Simulation summary

According to evGW@r2SCAN, monoclinic Y2SSe2 (C2/m) has a calculated band gap of 2.96 eV.

At the mTASK level, orthorhombic PdCs2H2(0 0 1) (Pnnm) (10.8-Å-thick slab) (remark: doubtful: the result may have an error that comes from the set-up or the analysis) shows a calculated band gap of 2.27 eV.

According to DFT (r2SCAN), a film, in (100) orientation, of RhHfSi (thickness ~13 Å, Nb replacing the outermost Hf atoms) has a calculated band gap of 0.00 eV.

According to DFT (LDA), the (001) surface of HfCoAl2 (Cmcm) (16.5 Å film) has a calculated band gap of 0.00 eV.

At the r2SCAN+SOC level, the (010) surface of IrSn4 (Ccce) (5.7 Å film) shows a calculated band gap of 0.00 eV. As measured, bulk IrSn4 (I41/acd) has a band gap of 0 eV (a metal, no gap).

At the SG4 level, rhombohedral Cu8Ag(10-11) (R-3) (7.6-Å-thick slab) shows a calculated band gap of 0.00 eV.

According to hybrid DFT (HSE06), a film, in (110) orientation, of InZnPtZr (thickness ~9 Å, Cd replacing the outermost In atoms) has a calculated band gap of 0.00 eV.

According to hybrid DFT (HSE06), tetragonal ThAsS(1 0 0) (P4/nmm) (4.0-Å-thick slab) has a calculated band gap of 0.00 eV.

According to hybrid DFT (HSE06), orthorhombic Fe4Sc2SiGeC2 (Amm2) has a calculated band gap of 0.00 eV.

According to DFT (r2SCAN), monoclinic TlRbS(1 1 0) (C2/m) (12.6-Å-thick slab) has a calculated band gap of 1.69 eV.

At the hybrid DFT (HSE06) level, trigonal In2Pd2Sc(0001) (P-3m1) (10.9-Å-thick slab) shows a calculated band gap of 0.00 eV.

According to MS1, orthorhombic SrSO2 (Aea2) has a calculated band gap of 2.78 eV.

According to GLLB-SC, monoclinic Ba2SiSe4 (P21/m) has a calculated band gap of 4.25 eV.

At the DFT (LDA) level, orthorhombic Sr2Ba2Se3Te (Pmmm) shows a calculated band gap of 1.84 eV.

At the DFT-PBEsol level, trigonal Co5Fe(10-10) (P-3m1) (13.6-Å-thick slab) shows a calculated band gap of 0.00 eV.

According to PBEsol+SOC, a film, in (001) orientation, of Nb2Ta (thickness ~10 Å, Hf replacing the outermost Nb atoms) has a calculated band gap of 0.00 eV.

At the vdW-DF3-opt2 level, orthorhombic ZnSrBaP2 (Cmc21) shows a calculated band gap of 0.65 eV.

According to hybrid DFT (HSE06), tetragonal AlCu4Y5(1 1 0) (P4/mmm) (9.7-Å-thick slab) has a calculated band gap of 0.00 eV.

According to hybrid DFT (HSE06), monoclinic CrLa2O6(0 0 1) (C2/c) (4.0-Å-thick slab) has a calculated band gap of 4.05 eV. Experiment gives bulk CrLa2O6 (C2/c) a band gap of 2.39 eV (powder, diffuse reflectance absorption edge).

According to hybrid DFT (HSE06), monoclinic Mg2Ge3O8 (C2/m) has a calculated band gap of 5.38 eV.

According to DFT (r2SCAN), a 2D sheet of tetragonal PbIn2F4 (I4/mmm) (1-layer) has a calculated band gap of 3.00 eV.

According to hybrid DFT (HSE06), cubic InNiRhMg(1 1 0) (F-43m) (4.4-Å-thick slab) has a calculated band gap of 0.00 eV.

According to hybrid DFT (HSE06), monoclinic gadolinium pyrogermanate(1 1 0) (C2/m) (11.1-Å-thick slab) has a calculated band gap of 5.19 eV.

At the hybrid DFT (HSE06) level, monoclinic potassium dititanate (C2/m) shows a calculated band gap of 5.18 eV.